GdB6 (Pm-3m): calculated and measured properties

Young's modulus. Calculations give 247 GPa with rVV10, 254 GPa with B3LYP, 264 GPa with r2SCAN+D4, 244 GPa with DFT-PBE, 236 GPa with revPBE, 257 GPa with hybrid DFT (HSE06), 258 GPa with PBE0, 246 GPa with BEEF-vdW, 260 GPa with DFT (LDA), 258 GPa with DFT (r2SCAN), 246 GPa with rev-vdW-DF2, 248 GPa with vdW-DF3-opt2, 246 GPa with DFT-PBEsol and 273 GPa with r2SCAN0. In the lab it is 209 GPa (polycrystal, 96.7% dense).

C11. Calculations give 479 GPa with DFT-PBEsol, 503 GPa with r2SCAN0, 465 GPa with vdW-DF-cx, 381.6 GPa with MACE-MPA-0 (machine-learned potential), 517 GPa with HSE06+D3, 491 GPa with PBE0, 462 GPa with DFT-PBE, 448 GPa with revPBE, 488.4 GPa with DFT (r2SCAN), 500 GPa with r2SCAN+D3, 465 GPa with optB86b-vdW, 501 GPa with DFT (LDA), 436 GPa with vdW-DF2 and 490 GPa with hybrid DFT (HSE06). Measurements give 467 GPa (single crystal, 200 K, ultrasonic).

Highest zone-center phonon (calculated without LO-TO splitting). Calculations give 1316 cm⁻¹ with PET-OMat-S (machine-learned potential), 1351 cm⁻¹ with hybrid DFT (HSE06), 1347 cm⁻¹ with DFT-PBEsol and 1341 cm⁻¹ with DFT (r2SCAN). Experiment gives 1279 cm⁻¹ (A1g mode, Raman).

Density. Calculations give 5.35 g/cm³ with DFT (r2SCAN), 5.3 g/cm³ with DFT-PBE and 5.394 g/cm³ with DFT-PBEsol. In the lab it is 5.309 g/cm³ and 5.31 g/cm³ (cubic, 298 K).

Bulk modulus. Calculations give 161 GPa with RPBE, 183 GPa with r2SCANh, 171.3 GPa with MACE-MPA-0 (machine-learned potential), 179 GPa with DFT (r2SCAN), 186 GPa with HSEsol, 169 GPa with rVV10, 165 GPa with PBEsol, Reuss's bound at 300 K, on the crystal relaxed again in that, 183 GPa with DFT (LDA), 183 GPa with PBE0, 182 GPa with hybrid DFT (HSE06), 173 GPa with vdW-DF3-opt2, 169 GPa with DFT-PBE, 160 GPa with BLYP and 174 GPa with DFT-PBEsol. Experiment gives 190 GPa (single crystal, 298 K, X-ray compression).

Debye temperature. Calculations give 677 K with DFT (r2SCAN). Measurements give 745 K.

C12. Calculations give 22.8 GPa with rev-vdW-DF2, 23.2 GPa with optB88-vdW, 20.58 GPa with DFT-PBE, 23.8 GPa with r2SCAN+D4, 21.2 GPa with PBE+D3, 27.4 GPa with hybrid DFT (HSE06), 24.3 GPa with rVV10, 19.2 GPa with revPBE+D3, 22.2 GPa with DFT-PBEsol, 19.4 GPa with RPBE, 23.9 GPa with DFT (LDA), 29 GPa with PBE0, 28.8 GPa with B3LYP and 23.9 GPa with DFT (r2SCAN). In the lab it is 51 GPa (single crystal, 200 K, ultrasonic).

C44. Calculations give 50 GPa with DFT-PBEsol, 57.9 GPa with r2SCANh, 49.83 GPa with DFT-PBE, 54.8 GPa with PBE0, 55.4 GPa with DFT (r2SCAN), 49.8 GPa with revPBE, 53.8 GPa with optB88-vdW, 55.6 GPa with r2SCAN+rVV10, 54 GPa with DFT (LDA), 54 GPa with revPBE+D3, 54.3 GPa with hybrid DFT (HSE06), 52.5 GPa with vdW-DF3-opt2, 56.2 GPa with r2SCAN+D4 and 52.1 GPa with rev-vdW-DF2. Experiment gives 42 GPa (single crystal, 200 K, ultrasonic).

Volume. Calculations give 10.18 Å³/atom with vdW-DF2, 9.87 Å³/atom with rev-vdW-DF2, 9.85 Å³/atom with DFT (r2SCAN), 9.94 Å³/atom with DFT-PBE, 9.76 Å³/atom with AM05, 9.93 Å³/atom with B3LYP, 9.99 Å³/atom with r2SCAN, at 300 K with vibrations, 9.51 Å³/atom with DFT (LDA), 9.76 Å³/atom with r2SCAN+D4, 9.794 Å³/atom with hybrid DFT (HSE06), 9.76 Å³/atom with DFT-PBEsol, 9.77 Å³/atom with r2SCAN0, 9.96 Å³/atom with rVV10 and 9.79 Å³/atom with PBE0. In the lab it is 9.93 Å³/atom (diffraction).

Lattice constant a. Calculations give 4.104 Å with rev-vdW-DF2, 4.146 Å with vdW-DF2, 4.142 Å with RPBE, 4.052 Å with DFT (LDA), 4.111 Å with B3LYP, 4.092 Å with PBE0, 4.106 Å with optB86b-vdW, 4.07 Å with revPBE+D3, 4.094 Å with hybrid DFT (HSE06), 4.113 Å with DFT-PBE, 4.101 Å with DFT (r2SCAN), 4.088 Å with DFT-PBEsol, 4.088 Å with r2SCAN+D4 and 4.095 Å with r2SCANh. Measurements give 4.108 Å (cubic, CsCl type) and 4.112 Å (CaB6 type).